First-principles data

PBE0 predicts that K3B6O10Cl [R3m, No. 160] (using the r²SCAN-relaxed structure) has a calculated least direct gap of 7.69 eV.
DFT (PBE) gives spinel WNa2O4 a calculated least direct gap of 4.94 eV.
BLYP predicts that Mo2Bi2O9 [P21/c, No. 14] has a calculated least direct gap of 2.97 eV. Measurements on it find a band gap of 3.1 eV.
DD-RSH-CAM with spin-orbit coupling gives δ-PbCsI3 (at the r2SCAN+rVV10 geometry) a calculated least direct gap of 3.29 eV.
PBE0 gives CdSiP2 chalcopyrite (using the r²SCAN-relaxed structure) a calculated least direct gap of 2.66 eV. Experimentally, it has a smallest direct gap of 2.71 eV (chalcopyrite, 90 K, thermoreflectance).
HSE06+D3 gives Sn2SrSe4 [Fdd2, No. 43] (remark: it relaxed far from the starting structure) a calculated least direct gap of 1.86 eV.
HSE06 hybrid DFT predicts that CsHoZnTe3 [Cmcm] (on the r2SCAN+rVV10 structure) (remark: 4f levels left out) has a calculated least direct gap of 2.10 eV. Experimentally, it has a band gap of 2.12 eV (orthorhombic, approximate).
B3LYP predicts that fergusonite NbLaO4 [C2/c, No. 15] has a calculated least direct gap of 6.17 eV. When it is measured, the band gap is 4.35 eV (monoclinic fergusonite, powder, UV-vis diffuse reflectance).
B3LYP gives Pb2V2O11Se2 [P-1, No. 2] a calculated least direct gap of 4.22 eV.
PBE0 gives forsterite (Mg2SiO4) [Pnma] a calculated least direct gap of 7.44 eV. In the lab, Mg2SiO4 (Pnma) shows a band gap of 8.7 eV (forsterite, 300 K, normal-incidence specular reflectance).
evGW0 predicts that CsScSe2O6 [Pnma, No. 62] (using the r²SCAN-relaxed structure) has a calculated least direct gap of 7.64 eV. Experimentally, it has an optical gap of 5.2 eV (298 K, UV-vis diffuse reflectance).
DD-r²SCANH with spin-orbit coupling gives Pd3P2S8 [P-3m1, No. 164] (at the r2SCAN+rVV10 geometry) a calculated least direct gap of 2.95 eV.